With DFT-LDA, we obtain for delafossite AgAlO2 [R-3m] (+1% biaxial strain in the (0001) plane) a volume of 10.8 Å³/atom. As measured, unstrained AgAlO2 (P63/mmc) has a volume of 11.09 Å³/atom (diffraction).
Calculations on ordered In0.5Al0.5N [R-3m] (external pressure of 5 GPa) with SCAN yield a volume of 10.2 Å³/atom.